When a (11-20)-oriented CdZnSeTe surface (P3m1) (8.7 Å film) is calculated with HSE03, the calculated VBM–CBM gap is 2.12 eV.
We ran HSE06@PBE on the (11-20) surface of CsLiS (P63/mmc) (4.3 Å film) and found that its calculated VBM–CBM gap is 2.94 eV.
When titania (Pnma) is calculated with DFT (PBE), the calculated VBM–CBM gap is 3.13 eV. Measurements on TiO2 (anatase, I41/amd) find a band gap of 3.2 eV.
We ran revPBE on CsSnIBr2 perovskite (P4/mmm) and found that its calculated VBM–CBM gap is 0.40 eV. In experiments on CsSnIBr2 (alloy, Pm-3m), the band gap is 1.65 eV (optical absorption onset).
We ran HSE06@PBE on SeS5 (C2) and found that its calculated VBM–CBM gap is 2.34 eV.
We ran r2SCAN meta-GGA on Y4P2S3 (P-6m2) and found that its calculated VBM–CBM gap is 0.00 eV.
We ran DFT (PBEsol) on NbWTe4 (Pmn21) and found that its calculated VBM–CBM gap is 0.00 eV.
When InAlO3 (C2/m) is calculated with r²SCAN+rVV10, the calculated VBM–CBM gap is 2.94 eV.
When SnSi2 (Cm) is calculated with HSE03, the calculated VBM–CBM gap is 0.66 eV.
We ran DFT-LDA on a (001)-oriented rutile stannic oxide surface (8.0 Å film) and found that its calculated VBM–CBM gap is 0.34 eV. Experimentally, bulk SnO2 (rutile, P42/mnm) has a band gap of 3.7 eV.
When the (001) surface of K3SbS4 (I-43m) (19.2 Å film) is calculated with DFT (PBEsol), the calculated VBM–CBM gap is 2.09 eV.
When Mn2P2S3Te3 (Cm) is calculated with rev-vdW-DF2, the calculated VBM–CBM gap is 0.00 eV.
We ran RPBE on VW2Si6 (Fmmm) and found that its calculated VBM–CBM gap is 0.00 eV.
We ran DFT (PBE) on a (001)-oriented AuCuSn2 surface (Pnnm) (8.8 Å film) and found that its calculated VBM–CBM gap is 0.00 eV.
We ran r²SCAN+D3(BJ) on InAlGaSbAs2 (C2) and found that its calculated VBM–CBM gap is 0.52 eV.
When a (10-10)-oriented Ga3PAs2 surface (P63mc) (6.8 Å film) is calculated with PBE+D3, the calculated VBM–CBM gap is 1.17 eV.